SrTiN2, (100) slab, roughly 10 angstroms thick; r²SCAN; computed band gap: 1.6 eV
Sr3Hg2Ge2 (Immm); r²SCAN; computed band gap: 0.0 eV
AgSbSeS2 (Cm); HSE06 (remark: doubtful: it includes the strain energy of another functional's geometry); formation energy: -0.1 eV/atom
FeIrB (Fdd2); PBEsol; bulk modulus: 230 GPa
LaH2Cl, neutral Cl vacancy in a sheet, 72-atom cell; r²SCAN (remark: doubtful); electron affinity: 3.8 eV
Nb2Co3Ge (P6_3/mmc); r²SCAN; density of states within about 0.4 eV of the Fermi level: 1.095 states/eV per atom
BaMg2Te3 (Immm); HSE06; lattice constant a: 4.506 Å; lattice constant b: 5.962 Å; lattice constant c: 14.78 Å; density: 4.758 g/cm³; mean distance to the nearest neighbour: 2.955 Å; mean distance from Te to its 2 nearest neighbours: 2.824 Å
V13W3 (Amm2), Mo substitutional on W (Mo_W) (next to 12 V and 2 W), 1-in-6 replacement; r²SCAN; substitution energy: -0.1 eV
Hg2Zn3Se3STe (Pm); HSE06 (remark: doubtful: it includes the strain energy of another functional's geometry); energy of mixing from Hg2Zn3Se4Te and Hg2Zn3S4Te in the R3m structure: 2.497 meV/atom
TaNb2Si4Ge2 (P1); r²SCAN; density: 7.662 g/cm³; mean distance to the nearest neighbour: 2.588 Å; lattice constant a: 4.852 Å; lattice constant b: 4.852 Å; lattice constant c: 6.637 Å; mean distance from Ge to its 10 nearest neighbours: 2.732 Å
NiAlSn (F-43m), neutral Sn-on-Ni antisite, 24-atom cell; PBEsol; density of states within about 0.4 eV of the Fermi level: 0.280 states/eV per atom
AlInCu (Ima2); r²SCAN+D3(BJ); density of states within about 0.4 eV of the Fermi level: 0.332 states/eV per atom
CaIrFeGe2 (I-4m2), Ru substitutional on Fe (Ru_Fe), 1-in-5 replacement; r²SCAN; lattice constant a: 4.084 Å; lattice constant c: 10.60 Å; mean distance from the doped site to its 4 nearest neighbours: 2.415 Å; change in volume per atom: 0.520 %
Ti3VTe8 (R-3m); HSE06+D3(BJ) (remark: doubtful: the cells may be in different spin or electronic states, so their differences needn't come from the stated change); spin polarisation near the Fermi level: 21.27 %; largest spin moment on one atom: 1.924 μB
Hf2MnB2(101) surface (P4/mbm), 5.8 Å thin film; PBEsol; surface energy: 3.5 J/m2
EuIn2Ir4Ge4(001) surface (I-42m), 8.7 Å thin film; PBEsol; mean distance to the nearest neighbour: 2.506 Å; distance between the film's outermost nuclei: 7.929 Å; shortest distance between two atoms: 2.356 Å
La3PdZn, (110) slab, approximately 10 Å thick, indexed in the unit cell of the ordered structure; PBEsol; work function: 2.9 eV
Co2CuAl2 (I4/mmm), neutral Cu vacancy, 25-atom cell, from the pure elements; PET-OMat-S (machine-learned potential); formation energy: 0.6 eV
TiNb2CN2 (I4/mmm); MACE-MPA-0 (machine-learned potential); elastic constant C44: 45.36 GPa; Poisson's ratio (Hill average): 0.349; longitudinal speed of sound in a polycrystal: 7.622 km/s; transverse speed of sound in a polycrystal: 3.673 km/s; elastic Debye temperature: 558.5 K
K6AsBi(11-20) surface (P-6m2), 14.9 Å thin film; r²SCAN; surface energy: 0.3 J/m2
Nb4CuSi (P4/mcc), Pd substitutional on Cu (Pd_Cu), 1-in-8 replacement; r²SCAN+rVV10; density of states within about 0.4 eV of the Fermi level: 0.822 states/eV per atom
Mg3CuAl3Ge2(10-10) surface (P-62m), 11.6 Å thin film; HSE06; density of states within about 0.2 eV of the Fermi level: 0.216 states/eV per atom
CsCl-type barium telluride; PET-OMAD-S (machine-learned potential); volume: 36 Å³/atom [measured: BaTe (Fm-3m): volume = 42.62 Å³/atom (diffraction)]
Mg4ZrAg5 (P4/mmm); SevenNet-l3i5 (machine-learned potential) (remark: without LO-TO splitting); highest zone-center phonon: 224 cm-1